Calculated properties

Sc2InSb [I-4m2]
functional: r2SCAN
mean Bader basin volume (Sc): 13.2 Å³
mean Bader basin volume (In): 30.4 Å³
mean Bader basin volume (Sb): 34.2 Å³

La2FeCo3 [Cmcm]
functional: r2SCAN
log moment slope with log volume: 0.83
hydrostatic bulk modulus: 67.0 GPa

Mg4Au3Sn [R-3m]
functional: r2SCAN
states at Fermi level with spin-orbit coupling: 0.29 per eV per atom

Zr2ZnGa9 [P4/mmm]
functional: r2SCAN
width of hyperbolic range: 0.00 eV
mean interband ε2 from 800 to 2500 nm: 68

C16H21ClNRu [P-1]
functional: r2SCAN+rVV10 shifted to the HSE06 gap
refractive index at 589 nm (at 26° from b): 1.89
refractive index at 589 nm (at 23° from c): 1.99
refractive index at 589 nm (at 49° from a): 2.46

SrNiIrGe2 [I-4m2]
functional: r2SCAN
quadrupole coupling size (Ni): 11.4 MHz
highest NQR line (Ni): 5.70 MHz
field gradient Vzz (Ge): -6.64 ×10²¹ V/m²
field gradient's asymmetry (Ge): 0.96
quadrupole coupling size (Ge): 31.5 MHz
highest NQR line (Ge): 4.82 MHz

AgZnIn [P4/nmm]
functional: r2SCAN
nearest neighbours (Zn–Zn): 2.66 Å
nearest neighbours (Ag–Zn): 2.71 Å
nearest neighbours (Ag–In): 2.89 Å

NaAs [P2_12_12_1]
functional: r2SCAN
electron density of states mass: 0.43 m_e
effective density of conduction states at 300 K: 7.1e+18 per cm³
distance to the next conduction band: 0.37 eV
hole mass: 0.84 m_e
hole density of states mass: 1.2 m_e
effective density of valence states at 300 K: 3.5e+19 per cm³

BaCuP [P2_13]
functional: r2SCAN
distance to the next valence band: 0.00 eV

SrPdBi2 [P4/nmm]
functional: r2SCAN+rVV10
interband ε2 (0.5 eV): 72
interband ε2 (0.75 eV): 44
interband ε2 (1 eV): 17
interband ε2 (1.25 eV): 14
interband ε2 (1.5 eV): 9.1
interband ε2 (2 eV): 6.6

LaGa [P212121]
functional: r2SCAN
electrons per atom (filled shells, La 5d): 2.1
band centre from the Fermi level (filled shells, La 5d): -1.74 eV
electrons per atom (filled shells, La 4f): 0.1
band centre from the Fermi level (filled shells, La 4f): -1.11 eV
electrons per atom (filled shells, Ga 4s): 1.1
band centre from the Fermi level (filled shells, Ga 4s): -6.15 eV

BaNiIO6 [P312]
functional: r2SCAN
hole mass (in the ab plane): 4.3 m_e
hole mass (along c): 12 m_e

Li2MnSiSe4 [Pmn2_1]
functional: r2SCAN
distance to the next valence band of its spin: 0.00 eV

La2PdAl [R3m]
functional: r2SCAN
quadrupole coupling size (Al): 6.97 MHz
highest NQR line (Al): 2.09 MHz

Ta2Nb3Mo3 [Immm]
functional: r2SCAN
permittivity at 633 nm (ε1): -4.2
permittivity at 633 nm (ε2): 26

Ba5Bi2OS [P4/mmm]
functional: HSE06
calculated least direct gap: 1.02 eV
calculated band gap with spin-orbit coupling: 0.45 eV
calculated least direct gap with spin-orbit coupling: 0.45 eV

Cu2U3Se7 [P63]
functional: r2SCAN
bulk over shear modulus: 1.82
longitudinal sound speed: 3.72 km/s
transverse sound speed: 2.10 km/s
mean sound speed: 2.33 km/s
Debye temperature: 246 K
minimum lattice thermal conductivity: 0.55 W/(m K)

LiNbCl6 [R-3]
functional: HSE06
calculated least direct gap: 3.24 eV
calculated band gap with spin-orbit coupling: 3.10 eV

C17H13BF4N2O3 [P-1]
functional: r2SCAN+rVV10
volume: 9.3 Å³/atom

BaMg2NiZn [P4/mmm]
functional: r2SCAN
absorption of a small sphere in water (400 to 700 nm): 14 μm²/μm³
absorption of a small sphere in water (700 to 1350 nm): 7.6 μm²/μm³

trigonal Ti2C [R-3m]
functional: r2SCAN
plasma frequency: 3.75 eV
rms Fermi velocity: 3.23 ×10⁵ m/s
resistivity times mean free path: 12.2 ×10⁻¹⁶ Ω m²
lowest plasma frequency: 2.98 eV
highest plasma frequency: 4.08 eV
resistivity times mean free path along best axis: 10.3 ×10⁻¹⁶ Ω m²

K3AsO3Se [P2_1/m]
functional: r2SCAN
field gradient Vzz (As): 6.43 ×10²¹ V/m²
field gradient's asymmetry (As): 0.05
quadrupole coupling size (As): 48.4 MHz
highest NQR line (As): 24.2 MHz
field gradient Vzz (Se): 41.1 ×10²¹ V/m²
field gradient's asymmetry (Se): 0.04

Sc2MgZrN [P4/mmm]
functional: r2SCAN
mean Bader basin volume (Sc): 14.4 Å³
mean Bader basin volume (Mg): 11.9 Å³
mean Bader basin volume (Zr): 35.8 Å³
mean Bader basin volume (N): 14.9 Å³

BaCuScS3 [Cmcm]
functional: HSE06
calculated band gap: 1.77 eV
experiment: band gap = 2.06 eV (powder, diffuse reflection spectroscopy)